Calculated properties

formula, symmetry, case, functional, result, expt.
Si₃Ge₂Sn, "Cm, No. 8", -, rSCAN, theoretical electronic band gap 0.27 eV, -
HfO2, P21212, "(010) surface, 5.1 Å film", HSE06@PBE, theoretical electronic band gap 3.55 eV, bulk HfO2 (P21/c): band gap = 5.9 eV
titanium disilicide, "Immm, No. 71", "(010) slab, film thickness 5.1 Å", DFT-PBEsol, theoretical electronic band gap 0.00 eV, "bulk TiSi2 (face-centred orthorhombic, Fddd): band gap = 0 eV (a metal, no gap)"
IrSbTe, "Pca2₁, No. 29", "(100) slab, film thickness 12.8 Å", DFT-PBE, IP 4.69 eV, -